DFT results

## ScSb3S2Se2Te2 (Cm)
r²SCAN+D3(BJ) results
volume: 28 Å³ per atom

## Ir2GaB2 (I4/mmm)
OFR2 results
volume: 11 Å³ per atom

## NiAgAl2 (Imm2)
MS-PBEl results
volume: 14 Å³ per atom

## AlTaNi2 (P4/mmm)
mBEEF results
volume: 13 Å³ per atom

## SiN (Pnnm), at 8 GPa
r²SCAN+SOC results
volume: 12 Å³ per atom

## cubic gallium antimonide
PBEsol results
volume: 29 Å³ per atom

## ordered Cd0.2Hg0.6Mg0.2S (R3m), under 1.5 GPa pressure
MACE-MPA-0 (machine-learned potential) results
volume: 25 Å³ per atom

## tetragonal bismuth oxybromide (P4/nmm)
HSE06+D3 results
volume: 22 Å³ per atom
observed: volume = 20.64 Å³/atom (diffraction)

## C20H14P2O2 (P-1)
r²SCAN+D3(BJ) results
remark: doubtful: the cell isn't fully relaxed
volume: 10 Å³ per atom

## ZrS2O6 (P-3m1)
LDA results
volume: 14 Å³ per atom

## rutile tungsten dioxide, biaxial ε∥ = -0.5%, (100) plane
PBEsol results
volume: 11 Å³ per atom
observed: unstrained WO2 (P21/c): volume = 11.09 Å³/atom (diffraction)

## CBr4N2S3 (Pna21), under 2 GPa pressure
PET-OMAD-S+D3(BJ) (machine-learned potential) results
volume: 19 Å³ per atom

## Co4AsP3Se4 (Cm)
r²SCAN results
volume: 15 Å³ per atom

## Ga2SiO5 (Pnma), under 3 GPa pressure
r²SCAN results
volume: 11 Å³ per atom

## NaAuTe2 (C2/m)
SOGGA results
volume: 31 Å³ per atom

## C14H24Ge2 (C2/m), under 1 GPa pressure
HSE06+D3 results
volume: 9 Å³ per atom